Q: What does HSE06@PBE give for orthorhombic MgSiN₂ (Pna2₁)?
A: The computed band gap is 5.5 eV.
In the lab, it shows a band gap of 5.6 eV (X-ray emission and absorption).

Task: estimate the PBEsol result for ordered W₀.₆Mo₀.₄C (Cm) (-1.5% biaxial strain in the (100) plane).
Answer: density of states within about 0.2 eV of the Fermi level 0.177 states/eV per atom, energy relative to the unstrained cell 12.72 meV/atom and mean in-plane stress, positive in tension -13.57 GPa

Task: estimate the PBEsol result for rock-salt NaBr (Fm-3m).
Answer: volume 26 Å³ per atom
Experimentally, it has a volume of 26.64 Å³/atom (diffraction).

Q: What does PBE+SOC give for a 2D form of GeO₂?
A: The electron affinity is 5.4 eV.

Q: What does MACE-MPA-0+D3(BJ) (machine-learned potential) give for LuNbO4 (P2/c) (+1.5% biaxial strain in the (001) plane)?
A: The volume is 12 Å³ per atom.

Q: What does PET-OMAD-S (machine-learned potential) give for LiVO₂ (R3̄m) (remark: without LO-TO splitting)?
A: The highest zone-center phonon frequency is 615 cm⁻¹.

Q: What does SevenNet-0 (machine-learned potential) give for Hg2ClI (I4mm)?
A: The volume is 37 Å³ per atom.

Q: What does PBE give for NiAl₃ (R3̄m) (+0.75% uniaxial strain along [0001])?
A: The volume is 15 Å³ per atom.

Task: estimate the PBEsol result for tetragonal BaTiO₃ (at 4 GPa).
Answer: volume 12 Å³ per atom
Experiment gives BaTiO3 (P4mm) at ambient pressure a volume of 12.85 Å³/atom (diffraction).

Q: What does PBE+D3 give for Ga2Al2Sb3As (R3m) (remark: doubtful: it includes the strain energy of another functional's geometry)?
A: The formation energy is -0.2 eV per atom.

Q: What does PBE0@PBE give for BaPbHf₂O₆ (P4/mmm)?
A: The computed smallest direct gap is 5.731 eV.

Task: estimate the r2SCAN result for In8TeSeS6 (Cm) (-1.5% biaxial strain in the (010) plane).
Answer: hole mass (harmonic mean over directions) 0.805 m_e

Task: estimate the PET-OMat-S (machine-learned potential) result for FeCo₂Ni₃ (C2/m) (at 5 GPa).
Answer: volume 11 Å³ per atom

Task: estimate the GW (G0W0@PBEsol) result for PbSnO₃ (R32).
Answer: computed band gap 2.3 eV
In the lab, PbSnO3 (Fd-3m) shows a band gap of 2.8 eV (powder, UV-vis diffuse reflectance).

Q: What does MACE-MPA-0 (machine-learned potential) give for antifluorite Ag₂Te?
A: The volume is 25 Å³ per atom.
Experiment gives Ag2Te (P21/c) a volume of 22.61 Å³/atom (diffraction).

Q: What does PBE give for ordered PdGe₀.₅Si₀.₅ (Pmn2₁)?
A: The volume is 16 Å³ per atom.

Q: What does PBE give for Ti₂CoNiGe₂ (Pmn2₁)?
A: The formation energy is -0.6 eV per atom.

Q: What does PBE+D3(BJ) give for ordered MoS₁.₅Se₀.₅ (P3m1) (-3% biaxial strain in the (0001) plane)?
A: The volume is 17 Å³ per atom.

Task: estimate the PBEsol result for ordered Sn₀.₂₅Si₀.₇₅O₂ (P2/m) (-0.75% uniaxial strain along [001]).
Answer: static dielectric constant 12

Task: estimate the r²SCAN+D3(BJ) result for InGa₃Te₂Se₂ (P3m1) (remark: doubtful: the gap is so narrow that the bands may be inverted).
Answer: mean electron effective mass 0.07 electron masses

Task: estimate the PBEsol result for AuBiZr2O6 (P4/mmm) (at 6 GPa).
Answer: change in volume -3.313 %

Task: estimate the PBE+D3(BJ) result for CdSnO2 (P4mm) (remark: doubtful).
Answer: lattice constant a 3.968 Å

Task: estimate the PBE result for wurtzite MgTe (started as Cmc21) (remark: doubtful: it includes the strain energy of another functional's geometry).
Answer: energy relative to the wurtzite structure 0.02 meV/atom

Q: What does PBE+D3(BJ) give for HfSnS2Se2 (P3m1) (+3% biaxial strain in the (0001) plane, other dimensions held)?
A: The energy relative to the unstrained cell is 18.72 meV/atom and the mean in-plane stress, positive in tension is 3.973 GPa.

Task: estimate the PBEsol result for RuPtNi₂Ge₄ (Pm) (+1.5% biaxial strain in the (010) plane, other dimensions held).
Answer: computed band gap 0.0 eV

Task: estimate the PBE result for Co2Ni2CuPd (P3m1) (-1% uniaxial strain along [0001]).
Answer: net magnetic moment 0.8 μB per atom

Q: What does PBEsol give for alpha-Si₃N₄ (remark: doubtful)?
A: The hole mass (harmonic mean over directions) is 1.367 m_e.

Task: estimate the MACE-MPA-0 (machine-learned potential) result for Mg₃CdZn₄O₈ (Pm).
Answer: volume 13 Å³ per atom

Q: What does MACE-MPA-0 (machine-learned potential) give for SrSi₂ (P3̄m1)?
A: The formation energy is -0.4 eV per atom.
In experiments on SrSi2 (I41/amd), the formation enthalpy is -120.9 kJ/mol (298 K, Knudsen effusion mass spectrometry and weight loss).

Task: estimate the PBEsol result for MnP-type FeAs (Pnma) (-1.5% biaxial strain in the (100) plane).
Answer: largest spin moment on one atom 0.873 μB, energy relative to the unstrained cell 5.338 meV/atom and mean in-plane stress, positive in tension -4.425 GPa
When unstrained FeAs (MnP type, Pnma) is measured, the ordered moment is 0.5 μB (for Fe, double-helical magnetic order).

Task: estimate the PBE+D3(BJ) result for NbSSe (P6̄m2).
Answer: volume 20 Å³ per atom

Task: estimate the PET-OMAD-S (machine-learned potential) result for HfTi3Si3Ge (Pm).
Answer: bulk modulus 141 GPa